Computed values

Task: estimate the PBEsol+DMFT result for Zr8Co6PdPt [P2/m].
Answer: largest persistent d-electron local moment in the paramagnet 0.610 μ_B, maximum instantaneous local moment of a d shell 1.546 μ_B and quasiparticle mass renormalization 1.659

Task: estimate the r²SCAN result for NiFe2Se4 [C2/m] ((001) in-plane biaxial strain of -1.5%) (remark: doubtful).
Answer: theoretical energy band gap 0.0 eV

Q: What does GGA-PBEsol give for La4Pt3Zn [Pmm2]?
A: The lattice parameter a is 3.968 Å, the lattice parameter b is 4.507 Å, the unit-cell edge length c is 11.10 Å, the D_calc is 10.09 g/cc and the ⟨dNN⟩ is 2.940 Å.

Task: estimate the HSEsol result for BaIrSiO6 [P312] (shear strain of +6.75% between the [0001] and [11-20] directions).
Answer: net spin moment 0.3 Bohr magnetons per atom

Q: What does r²SCAN give for BaSrNb2O6 [Fm-3m]?
A: The theoretical energy band gap is 0.0 eV.

Q: What does PET-OMat-S (machine-learned potential) give for Ti3Al3CN5 [P3m1]?
A: The V/N is 9 A^3/atom.

Q: What does HSE06+D3 give for C4H6O2 [Fdd2] (at 4 GPa)?
A: The electron band mass is 1.51 m_e.

Task: estimate the mBEEF result for InBPSb [Pmmm] (remark: doubtful).
Answer: average vF 9.604 10⁵ m/s

Task: estimate the EAM (force field) result for B2 W0.5Mo0.5 [Pm-3m] ((001) in-plane biaxial strain of +2%) (remark: without LO-TO splitting).
Answer: highest-frequency Γ mode without LO–TO splitting 188 1/cm

Q: What does LDA give for SnZrSe2Te2 [Cm] (-2.4% biaxial strain in the (100) plane)?
A: The density of states within about 0.2 eV of the Fermi energy is 0.267 states/eV per atom.

In experiments on C4H6N4O4 (R-3), the volume is 9.41 Å³/atom (293 K, diffraction).
Task: estimate the PBEsol+D3 result for C4H6N4O4 [R-3].
Answer: V/N 8 A^3/atom

Q: What does GGA-PBEsol give for Ni3ZnO7 [R-3] (biaxially strained by +2% in the (0001) plane, cell otherwise fixed)?
A: The electron band mass is 2.39 m_e.

Task: estimate the rSCAN result for Fe4RhGa5 [P4/mmm].
Answer: density of states within about 0.2 eV of the Fermi energy 0.809 states/eV per atom, spin polarization P close to the Fermi level -59.64 % and largest local magnetic moment (spin contribution) 2.174 μ_B

Task: estimate the r²SCAN result for In3GaAl4SbAs7 [Pm] (+3.6% biaxial strain in the (100) plane).
Answer: theoretical minimum direct band gap 0.371 eV

Task: estimate the HSE06 result for La2Cu2AlGa5 [Amm2] (+2.4% uniaxial strain along [001]).
Answer: theoretical energy band gap 0.0 eV

Task: estimate the rVV10 result for C28H15N5 [P-1].
Answer: lattice parameter b 8.263 Å, unit-cell edge length c 18.10 Å, D_calc 1.428 g/cc, ⟨dNN⟩ 1.172 Å, minimum first-shell coordination distance d_min of N 1.019 Å and d_max from N to its first coordination shell 1.170 Å

Q: What does r²SCAN give for Hf2NbFe4Ge4 [Immm] (spin-polarized, FM)?
A: The lattice parameter a is 3.951 Å, the lattice parameter b is 6.560 Å, the unit-cell edge length c is 12.76 Å, the D_calc is 9.678 g/cc and the ⟨dNN⟩ is 2.480 Å.

Q: What does r²SCAN+SOC give for Lu3Zn4Si2 [P-62m]?
A: The formation energy is -0.6 eV atom⁻¹.

Task: estimate the r²SCAN+rVV10 result for MoSn2S4Se2 [C2/m].
Answer: lattice parameter a 19.48 Å, lattice parameter b 3.595 Å, unit-cell edge length c 5.899 Å, D_calc 4.981 g/cc, ⟨dNN⟩ 2.536 Å and lattice angle β of the conventional cell 90.75 degrees

Q: What does LDA give for HfMnCoSn [F-43m]?
A: The formation energy is -0.3 eV atom⁻¹.

Q: What does GGA-PBEsol give for HfNb2WC4 [R3m] (remark: without LO-TO splitting)?
A: The highest-frequency Γ mode without LO–TO splitting is 672 1/cm.

Q: What does r²SCAN give for SnSi8C [R3m] (at 6 GPa)?
A: The V/N is 18 A^3/atom.

Q: What does TASK give for Mg2Hg2SSe3 [R3m]?
A: The theoretical minimum direct band gap is 0.979 eV.

Task: estimate the r²SCAN+D3(BJ) result for C3H12AlN [R3m] (at 1 GPa).
Answer: theoretical energy band gap 5.9 eV

Task: estimate the r²SCAN+D3(BJ) result for VHfTaSe6 [R3].
Answer: density of states within about 0.2 eV of the Fermi energy 0.354 states/eV per atom, spin polarization P close to the Fermi level 84.95 % and largest local magnetic moment (spin contribution) 1.855 μ_B

Q: What does MGGAC give for MnP-type VS?
A: The density of states within about 0.2 eV of the Fermi energy is 0.839 states/eV per atom.

Task: estimate the GGA-PBEsol result for K3RbCdP2 [R3m].
Answer: V/N 36 A^3/atom

Q: What does N12 give for Ti2CoPt2CuAl2 [P-4m2] (remark: not the ground state)?
A: The theoretical energy band gap is 0.0 eV.

Q: What does SCAN give for Cd2SiGeP3As [P1] (remark: doubtful: it includes the strain energy of another functional's geometry)?
A: The formation energy is -0.2 eV atom⁻¹.

Q: What does GGA-PBEsol give for VZn7 [Fm-3m]?
A: The V/N is 14 A^3/atom.

Q: What does rVV10 give for CH4N2Se [Pmc21] (+5.4% shear strain between [100] and [001])?
A: The strain energy is 0.139 meV per atom and the shear component of the stress tensor is 0.052 GPa.

Q: What does r²SCAN give for Sc5BSn3 [P63/mcm]?
A: The theoretical energy band gap is 0.0 eV.